First-principles data

At the PBEsol level, tetragonal RbF2 (I4/mmm) (remark: doubtful: the average over energy may be far from the value at the Fermi level itself, and can even change the other way) shows an average DOS within approximately ±0.4 eV of the Fermi level of 0.843 states/eV per atom. At the vdW-DF2 level, tetragonal K4OBr2 (100) (I4/mmm) (thickness t = 12.8 Å) (remark: doubtful: it includes the strain energy of another functional's geometry) shows an E_surf of 0.25 J m-2. According to r²SCAN, rhombohedral Co4ZnGa3 (11-20) (R-3m) (thickness t = 4.0 Å) (remark: doubtful: the cells may be in different spin or electronic states, so their differences needn't come from the stated change) has an E_surf of 1.54 J m-2. At the MS-B86bl level, the (101) surface of AuAg4 (I4/mmm) (8.5 Å film) shows an E_vac − EF of 4.10 eV. At the HSE06 level, substitutional Cl on the Te site in orthorhombic CaLaCuSe2Te (Cmcm) (1 out of 6) shows a calculated largest energy gap near the Fermi level of 1.522 eV and a calculated energy gap between occupied and unoccupied states of 0.000 eV. At the PBEsol level, a neutral vanadium-on-Mn antisite defect (next to 6 Mn and 8 V) in tetragonal TaV2Mn3 (P4/mmm) (24 atoms per supercell) shows an average DOS within approximately ±0.4 eV of the Fermi level of 0.572 states/eV per atom. According to PBEsol, tetragonal NaMgSb (100) (P4/nmm) (thickness t = 11.5 Å) has a CBM depth below vacuum of 3.37 eV. At the vdW-DF3-opt1 level, tetragonal Zr2TiZn3 (101) (P4/mmm) (thickness t = 9.2 Å) shows an E_vac − EF of 4.04 eV. At the r²SCAN level, As substituting for In (6-fold site) in Pd2In3 (P-3m1) (1 in 18) shows an a-axis lattice constant of 4.540 Å, a lattice parameter c of 5.564 Å, a ⟨dNN⟩ (dopant site, 6-fold coordination) of 2.696 Å and a relative change in volume per atom of -0.524 %. At the HSEsol level, orthorhombic AuSn (001) (Pnma) (thickness t = 5.6 Å) shows an average DOS within approximately ±0.4 eV of the Fermi level of 0.435 states/eV per atom. According to optB88-vdW, tetragonal CaPdAuAg (100) (I-4m2) (thickness t = 4.2 Å) has an E_vac − EF of 3.30 eV. At the PBEsol level, substitutional Ni on the Co site in orthorhombic Y5Co2Pt (Fmmm) (1 out of 8) shows an a-axis lattice constant of 9.948 Å, a lattice parameter b of 10.12 Å, a lattice parameter c of 14.02 Å, an average nearest-neighbor distance at the doped site of 2.317 Å and a relative change in volume per atom of 0.091 %. At the MEAM (force field) level, hexagonal Ti4Co3 (P63/m) shows a GH of 64.49 GPa, an E_Hill of 169.6 GPa, a C11 of 233.8 GPa, a C12 of 110.9 GPa, a C13 of 111.0 GPa and a C33 of 243.2 GPa. According to r2SCAN+D3(BJ), substitutional Sc on the Ta site in 2Ha-TaSe2 (1 out of 8) has an a-axis lattice constant of 3.480 Å, a lattice parameter c of 13.00 Å, a ⟨dNN⟩ (dopant site, 6-fold coordination) of 2.661 Å and a relative change in volume per atom of 2.075 %. At the HSE06 level, the (11-20) surface of Sc2AsSe (R-3m) (7.6 Å film) shows an average DOS within approximately ±0.2 eV of the Fermi level of 0.475 states/eV per atom. At the TASK level, orthorhombic WMoSSe3 (Pmc21) shows a calculated direct band gap of 1.713 eV. According to PET-OMat-S (machine-learned potential), tetragonal Fe13Co2Ir (P4/mmm) has an average volume per atom of 11.8 Å3/atom. At the mBEEF level, substitutional P on the S site (site 1 of 2) in rhombohedral TaS2H (R3m) (1 out of 14) (remark: doubtful: it includes the strain energy of another functional's geometry) shows a substitution energy of 2.60 eV. According to SevenNet-0 (machine-learned potential), monoclinic W2Co3CuNi2 (C2) (remark: doubtful: it relaxed to a cell whose proportions differ from the given one's by over 8%) has a transverse wave speed cT in a polycrystalline solid of 2.176 km s⁻¹ and a θD from the mean sound velocity of 318.6 K. At the MACE-MPA-0 (machine-learned potential) level, neutral H in an interstitial position in orthorhombic MgZnGa2Al2O8 (Imm2) (relative to the pure elements, supercell of 28 atoms) shows a formation enthalpy of 2.56 eV. According to r²SCAN, monoclinic Hf2MoO6 (C2/m) has a heat of formation of -3.21 eV/atom. According to HSE06, the (10-10) surface of Sc2ZrAl6 (P6/mmm) (6.6 Å film) (remark: doubtful: it includes the strain energy of another functional's geometry) has an E_surf of 1.36 J m-2. At the r²SCAN level, a neutral N vacancy (next to 1 Al, 2 B and 1 In) in InAlB2N4 (Pmm2) (32-atom cell) shows a mean outward relaxation of the nearest neighbours around the defect of 0.135 Å and a maximum atomic displacement in the host lattice of 0.702 Å. According to r2SCAN+D3(BJ), substitutional Al on the Sn site in trigonal HfSnTe4 (P3m1) (1 out of 4) has an average DOS within approximately ±0.4 eV of the Fermi level of 0.314 states/eV per atom. At the HSE06+D3(BJ) level, a neutral Se vacancy (site 3 of 3) in trigonal Ga2TeSe (P3m1) (36 atoms per supercell) shows a calculated largest energy gap near the Fermi level of 0.555 eV and a calculated energy gap between occupied and unoccupied states of 0.555 eV. In experiments on GaTe0.5Se0.5 (alloy, monoclinic, C2/m), the band gap is 1.8 eV (nanostructure, photoluminescence). According to PBEsol, rhombohedral Ga2Al2BAs5 (11-20) (R3m) (thickness t = 5.8 Å) has an E_surf of 0.63 J m-2. According to RS-DDH, a neutral F vacancy in trigonal NaInTiF6 (P312) (27 atoms per supercell) has a calculated energy gap between occupied and unoccupied states of 3.171 eV, a total spin moment per cell of 1 Bohr magnetons and a largest on-site spin moment of 0.740 Bohr magnetons. At the N12 level, neutral interstitial Sb in tetragonal InB4PSb4 (I-4) (relative to the pure elements, supercell of 30 atoms) (remark: doubtful: it includes the strain energy of another functional's geometry) shows a formation enthalpy of 3.51 eV. At the r²SCAN level, RuRhCo2Ni (Cm) shows a heat of formation of 0.10 eV/atom. According to r2SCAN+rVV10, YbZnPb (P63mc) has a calculated Eg of 0.00 eV. According to HISS, a neutral Ga vacancy (site 6 of 7) in monoclinic Ga7P2As2Sb3 (Cm) (42 atoms per supercell) has a calculated energy gap between occupied and unoccupied states of 0.000 eV. According to PBEsol, monoclinic Pt6Ni5Al (C2/m) has a heat of formation of -0.28 eV/atom.